First-principles data

crystal	space group	functional	average volume per atom [Å^3/atom]	expt.
SrLa₁₂Co₆	Im3̄	r2SCAN meta-GGA	29.5	-
V₂Cr₃Ge	P6₃/mmc	r2SCAN meta-GGA	12.7	-
La₂Pt₄ZnGa₃	P4̄m2	r2SCAN meta-GGA	19.4	-
Cu₂InBr₈	C2/m	r²SCAN+rVV10	30.5	-
TiS	Pnma	r2SCAN meta-GGA	15.2	TiS (R-3m): volume 14.86 Å³/atom (diffraction)
LaIrPdSn₂	P4/nmm	r2SCAN meta-GGA	22.2	-
Ca₃Au₄In₂	C2/m	r2SCAN meta-GGA	23.8	-
ZnAl₂SiO₆	C2/c	r2SCAN meta-GGA	14.5	-